{"compound": "thallium monochloride", "space_group": "Cmcm", "method": "GGA-PBE", "V/N [Å3/atom]": 33.0, "observed": "TlCl (Pm-3m): volume = 29.68 Å³/atom (diffraction)"}